Formula  Space group  Method  Remark  Formation energy [eV per atom]  measured
CeRh2B2C  I4/mmm  PBEsol  -  -0.61  -
Cu2In3Ga3P4S4  I222  PBEsol  -  -0.41  -
Li2SeI6  R-3  LDA  doubtful: it includes the strain energy of another functional's geometry  -0.89  -
RhNiCuGa  F-43m  MACE-MPA-0 (machine-learned potential)  -  -0.33  -
AgCu2  P-3m1  r2SCAN  -  0.12  -
CaMgGe  Pnma  optB86b-vdW  doubtful: it includes the strain energy of another functional's geometry  -0.63  -
Nb3V5Pd  Imm2  MACE-MPA-0 (machine-learned potential)  -  -0.04  -
K4SnPbSe2Te2  Pm  PET-OMAD-S (machine-learned potential)  -  -0.82  -
BaSr3Mg4Ag4  Amm2  PBEsol  -  -0.21  -
Be2Zn3SSe4  Cm  PBEsol  -  -0.74  -
Ca2MoN3  P-1  r2SCAN+D3(BJ)  -  -1.14  -
HfIrRhSn  I-4m2  HSE06  -  -0.94  -
ZnHg4Se2Te3  Cm  MACE-MPA-0 (machine-learned potential)  -  -0.26  -
Ba2In2Bi2P  C2/m  r2SCAN+D3(BJ)  doubtful: it includes the strain energy of another functional's geometry  -0.73  -
Au3Zn2Cu6  C2/m  HSE06  -  -0.14  -
Co3NiCu3  I4mm  PET-OMat-S (machine-learned potential)  -  0.07  -
ZrTe2  R-3m  r2SCAN+D3(BJ)  -  -1.05  ZrTe2 (P-3m1): formation enthalpy = -294.1 kJ/mol (powder, 298.15 K, fluorine combustion calorimetry)
MgZnPb6S8  P-1  LDA  doubtful: it includes the strain energy of another functional's geometry  -0.76  -
In7N2P3As2  Cm  HSE06  -  -0.11  -
K4Li2AsSb  Amm2  HSE06  -  -0.53  -
MgSn2Pb2Se5  Cm  r2SCAN  -  -0.70  -
NaAg3ZrS4  P-43m  HSE06  -  -0.90  -
CaLa3Pt2  Pmc21  PBEsol  -  -0.75  -
Ag6AsPO6  R3  r2SCAN+D4  -  -0.85  -
Zr2FePtAs2  I-42d  MACE-MPA-0 (machine-learned potential)  -  -0.75  -
Ag2In  Pnma  optPBE-vdW  doubtful: it includes the strain energy of another functional's geometry  0.01  -
W2CoPt  I4/mmm  MACE-MPA-0 (machine-learned potential)  -  -0.08  -
Hf3Zn2In  P4/mmm  HSE06  doubtful: it includes the strain energy of another functional's geometry  -0.15  -
Sr2Ir2Si5Ge  Amm2  PET-MAD-S 1.6 (machine-learned potential)  -  -0.65  -
YFe2O6  P-31m  r2SCAN  -  -2.07  -
beta-RbCrCl3  C2/m  AM05  not the ground state; doubtful: it includes the strain energy of another functional's geometry  -1.43  -
Pb2HfZrO6  R-3  LDA  doubtful: it includes the strain energy of another functional's geometry  -2.83  -